First-principles data

Calculations on monoclinic ordered Ta₀.₂Nb₀.₈Ru [P2/m, monoclinic] (P = 2.5 GPa) with r²SCAN yield a unit-cell parameter a of 6.922 Å, a b lattice parameter of 3.060 Å, a unit cell dimension c of 7.437 Å, a D_calc of 11.22 g cm⁻³, a mean nearest-neighbour (NN) spacing of 2.634 Å and a d_min(Ta–first shell) of 2.626 Å.
Calculations on CrAl [Pm-3m] with r²SCAN (remark: not the ground state) yield a net magnetic moment μ of 1.44 μ_B/atom.
With LDA+SOC, we obtain for Re3Ir [Pm-3m] (-2% biaxial strain in the (001) plane) an average DOS within approximately ±0.2 eV of the Fermi level of 0.719 states/eV per atom and a ⟨vF⟩ of 5.392 10⁵ m/s.
With HSE06, we obtain for Co [Fm-3m] a net magnetic moment μ of 1.83 μ_B/atom. When it is measured, the saturation moment per atom is 1.7 μB (close-packed cubic).
With r²SCAN, we obtain for orthorhombic LaNi [Cmcm, orthorhombic] (biaxially strained by +1% in the (001) plane) a unit-cell parameter a of 3.861 Å, a b lattice parameter of 11.11 Å, a unit cell dimension c of 4.267 Å, a D_calc of 7.168 g cm⁻³, a mean nearest-neighbour (NN) spacing of 2.813 Å and a d_min(La–first shell) of 2.954 Å. In experiments on LaNi (Cmcm), a = 3.907, b = 10.81, c = 4.396 Å (on the paper's own axes).
With OFR2, we obtain for hexagonal MgHf₅ [P6̄2m, hexagonal] a heat of formation of 0.07 eV/atom.
Calculations on Co5Fe [Cmmm] with OFR2 (remark: doubtful: it includes the strain energy of another functional's geometry) yield a heat of formation of 0.01 eV/atom.
With AM05, we obtain for orthorhombic Ni₅Ag₃ [Pmm2, orthorhombic] an average DOS within approximately ±0.2 eV of the Fermi level of 1.408 states/eV per atom, a spin polarisation near the Fermi level of -68.36 % and a max. atomic spin moment ms of 0.592 μB.
With r²SCAN, we obtain for orthorhombic Cr₂MoCo₅ [Cmmm, orthorhombic] a cell volume per atom of 11.0 Å^3/atom.
With HSE06, we obtain for cubic MgRh₂S₄ [Fd3̄m, cubic] (same cell size and shape as MnRh₂S₄) a computed bandgap energy of 2.11 eV.
With r²SCAN, we obtain for triclinic Ti₂Co₃NiSiGe₃ [P1, triclinic] (uniaxial strain ε = -1% along [100]) a cell volume per atom of 13.4 Å^3/atom.
Calculations on triclinic SiCP₂ [P1, triclinic] with r²SCAN yield a heat of formation of 0.23 eV/atom.